Calculated properties

Task: estimate the DFT (r2SCAN) result for Sc2WAlC2 (space group P63/mmc).
Answer: density 6.32 g/cm³, cohesive energy 6.34 eV/atom and states at Fermi level 0.27 per eV per atom

Q: What does DFT (r2SCAN) give for LuNbFeRu (space group F4̄3m)?
A: The calculated band gap is 0.0 eV.

Task: estimate the LAK result for ScMg2CSb (space group P4/mmm).
Answer: energy of formation -0.4 eV per atom

Task: estimate the r2SCAN+rVV10, averaged at 300 K result for KCrThS4 (space group I4mm).
Answer: mean hole mass 0.65 mₑ

Task: estimate the DFT (PBEsol) result for BaNi₂Si (space group P6₃/mmc).
Answer: net moment 0.0 μB per atom

Q: What does r2SCAN+rVV10 give for Tl₃IBr₂ (space group Cmcm)?
A: The mean electron mass is 0.34 electron masses.

Q: What does DFT (r2SCAN) give for Pt₃CdGa₂ (space group P4/mmm)?
A: The density is 14.81 g/cm³, the energy above competing phases is 95 meV/atom, the cohesive energy is 4.48 eV/atom and the states at Fermi level is 0.34 per eV per atom.

Task: estimate the r2SCAN+rVV10 result for TlGeI₂Cl (space group Cmc2₁).
Answer: volume 34 Å³ per atom

Q: What does DFT (r2SCAN) give for Sr₂GaSi₃ (space group P6̄m2)?
A: The volume is 23 Å³ per atom.

Q: What does DFT (r2SCAN) give for Cr2Se2S (space group C2/m)?
A: The hole mass in the heaviest direction is 1.26 mₑ, the holes' distance to the next band at their edge is 0.30 eV, the electrons' least distance to the next band, among the states near their edge is 0.27 eV and the holes' least distance to the next band, among the states near their edge is 0.00 eV.

Task: estimate the r2SCAN+rVV10 result for D022 TaPt₃ (space group I4/mmm) (element: Ta).
Answer: field gradient Vzz at Ta -3.76 10²¹ V/m², asymmetry η of the gradient at Ta 0.00, quadrupole coupling of ¹⁸¹Ta 288.37 MHz and frequency of ¹⁸¹Ta's highest NQR line 61.79 MHz

Task: estimate the DFT (PBEsol) result for IrPtP (space group F4̄3m) (wavelength: 800, thickness: 10).
Answer: yellowness b* 5, chroma C* 7, share of sunlight that a flat surface absorbs 43 %, transmittance of daylight through a film 10 nm thick 19 %, width of the hyperbolic range of photon energy 0.00 eV and contrast of the reflectance between polarisations at 800 nm 0 points

Q: What does DFT (r2SCAN) give for BaY2O4 (space group Pnma)?
A: The electronic permittivity by r2SCAN is 4.01.

Q: What does DFT (r2SCAN) give for HfTiSi (space group P4/nmm)?
A: The energy of formation is -0.8 eV per atom.

Q: What does DFT (r2SCAN) give for Th₂Ag (space group I4/mcm)?
A: The volume is 28 Å³ per atom.
Experimentally, it has a volume of 28.06 Å³/atom (diffraction).

Task: estimate the hybrid DFT (HSE06) result for Pb₅O₃(CO₃)₂ (space group P2₁/c).
Answer: calculated band gap 4.0 eV

Task: estimate the DFT (r2SCAN) result for HfZrN₂Se (space group P3̄m1).
Answer: calculated band gap 0.7 eV

Task: estimate the DFT (PBE) result for Li₄SnSb₃ (space group P4/mmm).
Answer: volume 22 Å³ per atom

Q: What does hybrid DFT (HSE06) give for Rb2InSbO3 (space group R3m)?
A: The net moment is 0.0 μB per atom.

Task: estimate the DFT (r2SCAN) result for KLi₂NbS₄ (space group I4̄2m).
Answer: static permittivity 9

Task: estimate the r2SCAN+rVV10 result for RbNaNb₂O₆ (space group R3m).
Answer: volume 13 Å³ per atom

Task: estimate the r2SCAN, of the electrons alone, at long wavelengths result for RbAuS (space group Cmcm).
Answer: birefringence 0.496

Q: What does PBEsol, with the gap widened to HSE06's give for LiBaP (space group P6₃/mmc) (carriers: electrons)?
A: The electronic permittivity with the gap widened to HSE06's is 7.5 and the static permittivity with the gap widened to HSE06's is 31.3.

Q: What does DFT (PBE) give for Sr2AgAuGe2 (space group P-6m2)?
A: The largest atomic moment is 0.07 μB, the magnetisation is 0.04 T, the size of the spin polarisation at Fermi level is 40 % and the lead of parallel spins over the best other order is 14 meV per magnetic atom.

Q: What does r2SCAN, of the electrons alone, at long wavelengths give for KNa₃Cl₄ (space group Pm3̄m)?
A: The refractive index is 1.535 and the birefringence is 0.000.

Task: estimate the DFT (r2SCAN) result for Sr₃Au₂Te₂ (space group R3̄m).
Answer: density 6.64 g/cm³, energy above competing phases 18 meV/atom, cohesive energy 3.88 eV/atom and states at Fermi level 0.08 per eV per atom

Q: What does DFT (r2SCAN) give for BaB3O5(OH) (space group P21)?
A: The net moment is 0.0 μB per atom.

Task: estimate the DFT (PBEsol) result for Cd3Si8C8 (space group P3m1).
Answer: volume 12 Å³ per atom

Task: estimate the DFT (LDA) result for CaPd₂As₂ (space group I4/mmm) (compare: mixture).
Answer: volume in LDA 18.01 Å³ per atom and formation energy in LDA -0.788 eV per atom

Task: estimate the r2SCAN+rVV10 result for MgRuRhSb (space group P4/nmm).
Answer: volume 15 Å³ per atom

Q: What does r2SCAN+rVV10 give for Y₂GeI₂ (space group R3̄m)?
A: The mean electron mass is 0.39 electron masses.

Task: estimate the hybrid DFT (HSE06) result for Cs₃LuF₆ (space group Fm3̄m).
Answer: calculated least direct gap 7.68 eV